Calculated properties

Calculations on PbCeV2O8 (I-4m2) with r2SCAN (remark: without LO-TO splitting) yield a highest-frequency Γ mode without LO–TO splitting of 868 cm⁻¹.
With r²SCAN+rVV10, we obtain for HgZn2S3 (Cc) (remark: without LO-TO splitting) a highest-frequency Γ mode without LO–TO splitting of 334 cm⁻¹.
Calculations on the potassium scandium selenide KScSe₂ (R3̄m) with PBEsol (remark: without LO-TO splitting) yield a highest-frequency Γ mode without LO–TO splitting of 275 cm⁻¹.
With r²SCAN+rVV10, we obtain for the barium strontium bromide Ba₂SrBr₆ (I4/mmm) (remark: without LO-TO splitting) a highest-frequency Γ mode without LO–TO splitting of 145 cm⁻¹.
With r²SCAN+rVV10, we obtain for the thallium telluride Tl₂Te₃ (Cc) (remark: without LO-TO splitting) a highest-frequency Γ mode without LO–TO splitting of 151 cm⁻¹.
With HSE06, we obtain for Cl1 Cs1 F2 (P6₃/mmc) (remark: without LO-TO splitting) a highest-frequency Γ mode without LO–TO splitting of 578 cm⁻¹.
With r²SCAN+rVV10, we obtain for As3 Ge3 Rb1 (Pnma) (remark: without LO-TO splitting) a highest-frequency Γ mode without LO–TO splitting of 295 cm⁻¹.
Calculations on Nb2 O7 Te1 (P2₁/c) with r²SCAN+D4 (remark: without LO-TO splitting) yield a highest-frequency Γ mode without LO–TO splitting of 932 cm⁻¹.
Calculations on the lead lanthanum copper sulfide PbLaCuS₃ (Cmcm) with r²SCAN+rVV10 (remark: without LO-TO splitting) yield a highest-frequency Γ mode without LO–TO splitting of 292 cm⁻¹.
With r2SCAN, we obtain for the lithium tungsten oxide Li₂W₄O₁₃ (C2) (remark: without LO-TO splitting) a highest-frequency Γ mode without LO–TO splitting of 1031 cm⁻¹.
With r²SCAN+rVV10, we obtain for the calcium beryllium chloride CaBe₂Cl₆ (C2/c) (remark: without LO-TO splitting) a highest-frequency Γ mode without LO–TO splitting of 595 cm⁻¹.
With r²SCAN+rVV10, we obtain for Rb1 Sb2 Te4 Tl1 (P2/m) (remark: without LO-TO splitting) a highest-frequency Γ mode without LO–TO splitting of 154 cm⁻¹.
With r²SCAN+rVV10, we obtain for the rubidium cadmium fluoride RbCdF₃ (Pm3̄m) (remark: without LO-TO splitting) a highest-frequency Γ mode without LO–TO splitting of 438 cm⁻¹.
With r2SCAN, we obtain for the rubidium tungsten rhenium oxide Rb₄WRe₂O₁₂ (P3̄) (remark: without LO-TO splitting) a highest-frequency Γ mode without LO–TO splitting of 1009 cm⁻¹.
Calculations on AlVO4 (C2/m) with r2SCAN (remark: without LO-TO splitting) yield a highest-frequency Γ mode without LO–TO splitting of 981 cm⁻¹.
With r2SCAN, we obtain for the potassium lithium lead telluride KLiPb₂Te₃ (R3m) (remark: without LO-TO splitting) a highest-frequency Γ mode without LO–TO splitting of 340 cm⁻¹.
Calculations on the molybdenum oxide MoO₃ (P31c) with r2SCAN (remark: without LO-TO splitting) yield a highest-frequency Γ mode without LO–TO splitting of 1013 cm⁻¹. In the lab, MoO3 (orthorhombic alpha, Pnma) shows a highest zone-centre phonon of 994 cm⁻¹ (powder, micro-Raman).
Calculations on the thallium lanthanum telluride TlLaTe₂ (R3̄m) with r²SCAN+rVV10 (remark: without LO-TO splitting) yield a highest-frequency Γ mode without LO–TO splitting of 139 cm⁻¹.
With r2SCAN, we obtain for β-Li₃VO₄ (remark: without LO-TO splitting) a highest-frequency Γ mode without LO–TO splitting of 853 cm⁻¹. Experimentally, it has a highest zone-centre phonon of 884 cm⁻¹ (powder, infrared absorption).
Calculations on the magnesium gallium telluride MgGa₂Te₄ (I4̄) with r2SCAN (remark: without LO-TO splitting) yield a highest-frequency Γ mode without LO–TO splitting of 253 cm⁻¹.
Calculations on the lithium titanium chloride Li₂TiCl₆ (C2/m) with r²SCAN+rVV10 (remark: without LO-TO splitting) yield a highest-frequency Γ mode without LO–TO splitting of 387 cm⁻¹.
With HSE06, we obtain for Hg2 O8 Te2 W1 (P1̄) (remark: without LO-TO splitting) a highest-frequency Γ mode without LO–TO splitting of 986 cm⁻¹.
With r²SCAN+rVV10, we obtain for the potassium lutetium hafnium oxide K₂Lu₂HfO₆ (C2/m) (remark: without LO-TO splitting) a highest-frequency Γ mode without LO–TO splitting of 603 cm⁻¹.
With r2SCAN, we obtain for K3Y2V3O12 (Ia-3d) (remark: without LO-TO splitting) a highest-frequency Γ mode without LO–TO splitting of 924 cm⁻¹.